CoCu3 (space group Cmmm) / revPBE / density of states within about 0.2 eV of the Fermi level: 0.659 states/eV per atom / mean Fermi velocity: 4.099 10⁵ m/s / spin polarisation near the Fermi level: -49.63 % / largest spin moment on one atom: 1.600 μB
MnCoB$_{2}$ (space group Pmn2$_{1}$, #31) / GGA-PBEsol / magnetic moment: 0.47 μB per atom; vs expt.: Co0.5Mn0.5B (alloy, Pnma): saturation moment per atom = 0.4245 μB (VSM)
CdIn$_{2}$SiO$_{4}$ (space group P-3m1, #164) / PBE+D3(BJ) (remark: doubtful) / density of states at the Fermi level: 0.264 states/eV per atom
ZrRu$_{2}$ (space group P6$_{3}$/mmc, #194) / GGA-PBE / density of states within about 0.4 eV of the Fermi level: 1.031 states/eV per atom
HfTi2O6 (space group P-3m1) / GGA-PBEsol / hole mass (harmonic mean over directions): 0.642 m_e
ordered MoSSe$_{0.25}$Te$_{0.75}$ (space group Cm, #8) / SevenNet-l3i5+D3(BJ) (machine-learned potential) / bulk modulus: 49 GPa
SiO2 (space group I41/amd) / PET-MAD-S 1.6 (machine-learned potential) / elastic constant C44: 173.4 GPa
NbSe$_{2}$, sheet / PET-OMat-S (machine-learned potential) / lowest optical phonon at the zone centre (negative if imaginary): 124.0 cm⁻¹